Computed values

| Formula | Symmetry | Case | Functional | Result | observed |
|---|---|---|---|---|---|
| zinc-blende GaBi | F-43m | - | r²SCAN | cell volume per atom 32.1 A^3/atom | - |
| rutile (TiO<sub>2</sub>) | - | - | PBEsol | unit-cell edge length a 4.593 angstrom; lattice parameter c 2.940 angstrom | a = 4.592, c = 2.958 Å (rutile, powder, 300 K, experiment) |
| HfN | F-43m | Mo substituting for Hf, 1 in 16 | PBE | density of states within about 0.4 eV of the Fermi energy 0.350 states/eV per atom | - |
| MgNiTe<sub>4</sub> (001) | P2<sub>1</sub>/c | film thickness 6.7 Å | PBEsol | computed bandgap 0.00 eV | - |
| α-SnSe | Pnma | - | LDA | cell volume per atom 25.7 A^3/atom | SnSe (Fm-3m): volume 27.27 Å³/atom (diffraction) |
| ordered LiTa<sub>0.5</sub>Nb<sub>0.5</sub>O<sub>3</sub> | R3 | - | HSE06 | computed bandgap 5.01 eV | - |
| WZ AlAs (10-10) | - | film thickness 10.4 Å | LDA | EA 4.05 eV | AlAs (F-43m): electron affinity 3.5 eV (300 K) |
| ordered GeS<sub>0.4</sub>Te<sub>0.6</sub> (010) | Cm | film thickness 8.0 Å | PBEsol | EA 4.11 eV | - |
| GaAl<sub>2</sub>N<sub>3</sub> | Cmc2<sub>1</sub> | neutral gallium on the nitrogen site (Ga<sub>N</sub>) (next to 1 Al and 3 Ga), relative to the pure elements, supercell of 24 atoms | PBEsol | formation energy 8.30 eV | - |
| Al<sub>6</sub>PAs<sub>5</sub> | P3m1 | neutral phosphorus on the arsenic site (P<sub>As</sub>) (site 4 of 5), 36-atom simulation cell | LDA | mean radial shift ⟨Δr⟩ of the defect's first neighbours (negative if inward) -0.060 angstrom; largest displacement of a host atom 0.064 angstrom | - |
| AuCuSn<sub>8</sub> (010) | C222 | film thickness 17.6 Å | PBE | surface formation energy 0.34 J/m² | - |
| CoNiSi<sub>2</sub> | Pmn2<sub>1</sub> | zinc-for-nickel substitution (Zn<sub>Ni</sub>), doped with 12.5% zinc | PBEsol | density of states within about 0.4 eV of the Fermi energy 0.319 states/eV per atom | - |